Simulation summary

[EAM (force field)] orthorhombic intermetallic Fe₃Co₂Ni [Cmmm, #65], (010) biaxial strain, ε = +0.75% (remark: doubtful: it relaxed to a cell whose proportions differ from the given one's by over 8%): strain-induced change in total energy = 1.267 meV per atom, half-trace of the in-plane stress tensor (compression negative) = 2.321 GPa
[Vashishta (force field)] 2H-SiC [P63mc], -0.75% biaxial strain in the (0001) plane (remark: without LO-TO splitting): maximum zone-center phonon frequency (no LO-TO splitting) = 1018 1/cm; vs lab value: unstrained SiC (3C (zinc blende), F-43m): highest zone-centre phonon = 797.5 cm⁻¹ (292 K, FTIR reflectance)
[r2SCAN+rVV10] rhombohedral intermetallic MgPt [R3̄m, #166] (remark: doubtful: it includes the strain energy of another functional's geometry): heat of formation = -0.6 eV/atom; vs lab value: MgPt (P213): formation enthalpy = -157 kJ/mol (give or take 0.022, at 298 K, by solution calorimetry)
[SevenNet-l3i5 (machine-learned potential)] orthorhombic intermetallic TaNb [Cmmm, #65], +0.75% shear, axes [010] and [001]: lowest Γ-point phonon frequency excluding acoustic modes (imaginary reported as negative) = 99.77 1/cm